{"formula": "Zr7Pd13", "sg": "C2/m", "xc": "r2SCAN meta-GGA", "volume per atom [Å^3/atom]": 17.3}
{"formula": "1:1:1 Cl/N/NC-terminated Ge(111) surface", "xc": "GGA-PBEsol", "E_graft [eV per site]": 0.848}
{"formula": "trigonal HgZn2F6", "sg": "#162", "xc": "r²SCAN+rVV10", "computed band gap [eV]": 2.48}
{"formula": "BiPO4", "sg": "I41/amd", "xc": "DD-r²SCANH with spin-orbit coupling", "computed band gap [eV]": 5.98, "expt.": "BiPO4 (P21/c): band gap = 3.92 eV (powder, diffuse reflectance)"}
{"formula": "CN|Si3Ge1|CH3 at −2.5% strain with 22×10¹² electrons per cm²", "xc": "LDA (rigid bands)", "Stark shift of the band gap [meV]": -126}
{"formula": "tetragonal BaWS4", "sg": "#82", "xc": "HSE06 hybrid DFT", "computed band gap [eV]": 2.42}
{"formula": "monoclinic ordered Pb3I3.5Br3.5", "sg": "#12", "xc": "r²SCAN+rVV10", "E_form [eV atom⁻¹]": -0.78}
{"formula": "LiBO2", "sg": "I-42d", "xc": "r2SCAN meta-GGA", "high-frequency dielectric constant ε∞ used in the polaron model": 2.81, "static dielectric constant ε0 in the Fröhlich polaron model": 7.7, "average LO phonon energy [meV]": 118}
{"formula": "Cs3InI4", "sg": "R3m", "xc": "derived from HSE06, and from the study of self-trapping (r²SCAN+rVV10, with the carrier's self-interaction removed)", "computed band-gap energy reduced by the depth of the small hole polaron level [eV]": 1.43}
{"formula": "LiNi2P2", "sg": "I4/mmm", "case": "(101) surface, no spin", "xc": "GGA-PBE", "workfunction [eV]": 3.78}
{"formula": "cubic Ba2MnFeO6", "sg": "#225", "xc": "r²SCAN+U", "E_form [eV atom⁻¹]": -2.29}
{"formula": "orthorhombic Ti2NbMoCu2", "sg": "#51", "xc": "r2SCAN meta-GGA", "E_form [eV atom⁻¹]": -0.12}